AgPd4Mo (space group Pmmm), biaxial ε_∥ = +1.2%, (010) plane by PET-OMAD-S (machine-learned potential) → volume 15.0 Å³ per atom
Cu2Zr2GeSiSb2 (space group P-4m2) by r2SCAN-L → volume 18.7 Å³ per atom
VNi8 (space group I4/mmm) by r2SCAN → volume 10.6 Å³ per atom
LiLuNiSn (space group F-43m) by HSE06 → volume 16.7 Å³ per atom
keatite (SiO2), -1.5% axial strain in the [110] direction by PBEsol → volume 14.4 Å³ per atom [lab value: unstrained SiO2 (P43212): volume 13.22 Å³/atom (293 K, diffraction)]
Al5PAs3Sb (space group Imm2), Imm2 order with 20% unlike pairs by r2SCAN → volume 23.6 Å³ per atom
C4H9NO2Se (space group P-1), -0.5% axial strain in the [010] direction by r2SCAN+D3(BJ) → volume 8.8 Å³ per atom
FePSe (space group P21/c), -0.75% uniaxial strain along [001] by HSE06 → volume 14.0 Å³ per atom
GaCuZr (space group P63/mmc) by optB88-vdW → volume 16.7 Å³ per atom
Au2Cr (space group I4/mmm) by r2SCAN+rVV10 → volume 16.7 Å³ per atom
In8As7Sb (space group P-4m2) by PBEsol → volume 29.0 Å³ per atom
Sc6S2OSe6 (space group Imm2), biaxial ε_∥ = -3.6%, (001) plane by r2SCAN → volume 30.5 Å³ per atom
MgCd4Zn2Te7 (space group Imm2), +2% uniaxial strain along [100] by r2SCAN → volume 33.3 Å³ per atom
Pd3Ni (space group Cmmm) by EAM (force field) → volume 14.0 Å³ per atom
InAlGa4Sc2O12 (space group C2), +1% axial strain in the [100] direction by PET-OMat-S (machine-learned potential) → volume 11.8 Å³ per atom
Al3Rh4Mg (space group I4/mmm) by PBEsol → volume 13.4 Å³ per atom
Al5Pt3Ti (space group Imm2) by SevenNet-l3i5 (machine-learned potential) → volume 17.8 Å³ per atom
In5Cu2Ag (space group Cm), biaxial ε_∥ = -0.8%, (001) plane by PET-OMAD-S (machine-learned potential) → volume 20.0 Å³ per atom
Zn3Cd3S2Se4 (space group P3m1) by Stillinger-Weber (force field) → volume 24.2 Å³ per atom
Ni5GaP (space group P4/mmm), +0.8% biaxial strain in the (100) plane by HSE06 → volume 11.3 Å³ per atom
SnGa4Sb2Se (space group I-42m) by r2SCAN → volume 27.9 Å³ per atom
Ni3MnS4 (space group P-43m) by PET-OMat-S (machine-learned potential) → volume 17.2 Å³ per atom
InNi2U2 (space group P4/mbm) by MACE-MPA-0 (machine-learned potential) → volume 18.5 Å³ per atom
YSc3N2 (space group P63/mmc), biaxial ε_∥ = +2.4%, (0001) plane by PET-MAD-S 1.6 (machine-learned potential) → volume 17.5 Å³ per atom